DFT results

WS3 (P6/mmm) by HSE12s+SOC -> density of states within about 0.4 eV of the Fermi energy 0.364 states/eV per atom
CGe2Si4Sn (No. 8), -3% biaxial strain in the (001) plane by r²SCAN -> average volume per atom 19 Å^3/atom
CsZnCdBO3Cl2 (R3) by r²SCAN -> ρ_calc 3.252 g cm⁻³, mean nearest-neighbor separation 1.978 Å, unit-cell edge length a 5.138 Å, c 29.50 Å, mean separation ⟨d⟩ between zinc and its 3 closest neighbors 1.947 Å, mean separation ⟨d⟩ between cadmium and its 3 closest neighbors 2.182 Å
Mo3N6VZr2 (No. 149) by r²SCAN -> ρ_calc 7.983 g cm⁻³, mean nearest-neighbor separation 2.174 Å, unit-cell edge length a 5.048 Å, c 5.704 Å, average V-site bond length (6 nearest neighbors) 2.141 Å
C2Ta2Ti (No. 71) by PBEsol -> wavenumber of the lowest-lying optical phonon at the Brillouin zone centre (negative if imaginary) 161.1 1/cm, dimensionless electron–phonon coupling λ_el-ph 0.401, electron mean free path (EMFP) at 300 K 6.064 nm
La2NScSn (No. 123) by SCAN (remark: doubtful: it includes the strain energy of another functional's geometry) -> E_f -1.2 eV atom⁻¹
Ti2S2SeTe (P3m1) by LDA -> density of states within about 0.2 eV of the Fermi energy 0.374 states/eV per atom
YIrP (P-62m) by PBEsol (remark: without LO-TO splitting) -> highest Γ-point phonon frequency 337 1/cm
BeMg3N2O (No. 123) by PBEsol -> average volume per atom 10 Å^3/atom
CdCuHgMgO4 (No. 8) by LDA -> magnetic moment 0.0 μB per atom
Ge3Mg2O8 (No. 12) by PBEsol -> mean high-frequency relative permittivity 3.557, orientationally averaged refractive index in the long-wavelength limit 1.886
Al5InN4P2 (No. 156) by PET-MAD-S 1.6 (machine-learned potential) (remark: without LO-TO splitting) -> highest Γ-point phonon frequency 811 1/cm
AlInRb2S4 (No. 10) by HSE06 -> calculated energy band gap 2.7 eV
Ba2NaO3 (Immm) by MACE-MPA-0 (machine-learned potential) -> wavenumber of the lowest-lying optical phonon at the Brillouin zone centre (negative if imaginary) 63.44 1/cm
SSeZn2 (No. 122) by BLYP -> calculated energy band gap 1.4 eV
Au3Zn (No. 221) by HSE06 -> K_0 138 GPa
K6OTe2 (Fm-3m) by r²SCAN (remark: doubtful) -> directional harmonic mean hole mass ⟨1/m_h*⟩⁻¹ 0.839 m₀
HfRuRhGa (F-43m), +4.5% biaxial strain in the (001) plane by r²SCAN -> ρ_calc 11.71 g cm⁻³, mean nearest-neighbor separation 2.754 Å, shortest Rh nearest-neighbour distance 2.754 Å, maximum distance from Rh to its first-shell neighbors 2.754 Å, out-of-plane strain normal to (001) -3.047 %
NbS4Se (No. 15) by rSCAN -> density of states within about 0.4 eV of the Fermi energy 0.315 states/eV per atom
stannite Cu2GeMnSe4 by PBEsol -> v_t (polycrystal) 2.009 km s⁻¹, Debye temperature (elastic) 241.4 K
Ba6Bi3Br2I (No. 12) by PBEsol -> E_f -1.5 eV atom⁻¹
BeCu2SiTe4 (No. 82) by r2SCAN50+SOC -> calculated min. direct gap 3.992 eV
AlO6ScY2 (No. 12) by PBEsol -> v_t (polycrystal) 3.865 km s⁻¹, Debye temperature (elastic) 576.1 K
V4SnC2Se (P-6m2) by PBEsol (remark: without LO-TO splitting) -> highest Γ-point phonon frequency 685 1/cm
CGa2Mn2Y (No. 123) by MACE-MPA-0 (machine-learned potential) -> E_f -0.4 eV atom⁻¹
CaGaGeRh3 (No. 187) by PBEsol -> K_0 148 GPa
AlHI (Immm), on the lattice of InHI by M05-2X -> calculated energy band gap 4.2 eV
AgInGeO4 (I-4) by r²SCAN (remark: doubtful) -> mean high-frequency relative permittivity 3.628, orientationally averaged refractive index in the long-wavelength limit 1.905
AgSe4Sr2Y (No. 10) by r2SCAN+SOC -> average volume per atom 27 Å^3/atom
CdMgSe4SnZn (No. 82) by PBEsol (remark: without LO-TO splitting) -> highest Γ-point phonon frequency 256 1/cm
ScBN2 (R3m) by HSE06 -> calculated energy band gap 2.9 eV
beta-yttrium pyrosilicate (No. 12) by LDA -> average volume per atom 13 Å^3/atom [experimental value: volume 12.91 Å³/atom (100 K, diffraction)]